Computed values

compound & symmetry & case & theory & remark & result & measured \\
\hline
Mn3ZnTe4 & P-3m1 & - & PET-OMat-S (machine-learned potential) & - & elastic constant C44 10.62 GPa & - \\
zinc-blende CdS & - & under 4 GPa pressure & LDA+SOC & - & calculated band gap 1.0 eV & CdS (cubic, F-43m) at ambient pressure: band gap = 2.5 eV (298 K) \\
CrTa3Se8 & - & atomically thin sheet & HSE & doubtful & largest spin moment on one atom 2.552 μB & - \\
ordered Ge0.5Si0.5O2 & P2_1/c & +0.5% [010] uniaxial strain & PET-OMAD-S (machine-learned potential) & - & energy relative to the unstrained cell 0.176 meV/atom; uniaxial stress, positive in tension 1.275 GPa & - \\
δ-TaN & Fm-3m & - & GGA-PBE & doubtful & density of states within about 0.2 eV of the Fermi level 0.368 states/eV per atom & - \\
AlB3N4 & Pm & +2% [100] uniaxial strain, lateral dimensions fixed & HSE06@PBE & - & calculated band gap 4.3 eV & - \\
AlInYN3 & I4mm & - & GGA-PBE & - & hole mass (harmonic mean over directions) 0.307 m_e & - \\
TiSiO4 & Cmmm & +4.5% uniaxial strain along [001] & rigid-ion Morse (force field) & - & volume 10 Å³/atom & - \\
LaCo3Sn7 & R-3c & - & GGA-PBE & - & largest spin moment on one atom 0.000 μB & - \\
TiCu & P-6m2 & - & LDA & - & formation energy 0.1 eV/atom & TiCu (P4/nmm): formation enthalpy = -19.2 kJ/mol (powder, high-temperature calorimetry) \\
Ni3PdPt2Fe2 & Pmm2 & -3% [001] uniaxial strain & GGA-PBEsol & - & longest distance from Ni to its first shell of neighbours 2.653 Å; mean transverse strain 1.165 % & - \\
Ru & Im-3m & - & GGA-PBE & doubtful: the cell is unstable against strain in DFT & elastic constant C11 40.20 GPa; elastic constant C12 393.7 GPa; elastic constant C44 166.2 GPa & - \\
Sn4Ge4Se7Te & Pm & +3% [100] uniaxial strain, lateral dimensions fixed & rVV10 & - & energy relative to the unstrained cell 2.559 meV/atom; uniaxial stress, positive in tension 0.935 GPa & - \\
rhombohedral perovskite CuLaO3 & - & - & WC & doubtful: it includes the strain energy of another functional's geometry & formation energy -2.1 eV/atom & - \\
Ti2S3Se & P3m1 & - & PBE+D3(BJ) & - & bulk modulus 43 GPa & - \\
Ta2LiNaO6 & P4/mmm & - & RPBE & doubtful & hole mass (harmonic mean over directions) 1.863 m_e & - \\
Al4Ga4P3As5 & Pm & -1.6% [010] uniaxial strain & GGA-PBEsol & - & lattice constant a 6.857 Å; lattice constant b 3.878 Å; lattice constant c 12.99 Å; density 4.107 g/cm³; mean distance to the nearest neighbour 2.390 Å; shortest distance from P to its first shell of neighbours 2.364 Å & - \\
Zr3Ta2CN4 & Amm2 & - & revPBE & doubtful: it includes the strain energy of another functional's geometry & formation energy -0.9 eV/atom & - \\
MoReTe4 & P-6m2 & at 2 GPa & rev-vdW-DF2 & doubtful & net magnetic moment 0.0 μB/atom & - \\
ordered Hf0.25Zr0.75O2 & Pm-3m & - & LDA & - & calculated smallest direct gap 3.278 eV & - \\
Ta2LiRbO6 & R32 & under 20 GPa pressure & PBE0@PBE & - & calculated band gap 5.1 eV & - \\
ordered Zr0.5Ti0.5N & R-3m & (0001) in-plane biaxial strain of +1% & LAK & - & calculated band gap 0.0 eV & - \\
BiSbS3 & - & sheet, on the lattice of BiSbSe3 & HSE & doubtful & ionization energy 6.7 eV & - \\
ordered W0.25Mo0.75N & P6_3mc & (0001) in-plane biaxial strain of -1% & GGA-PBEsol & - & volume 10 Å³/atom & - \\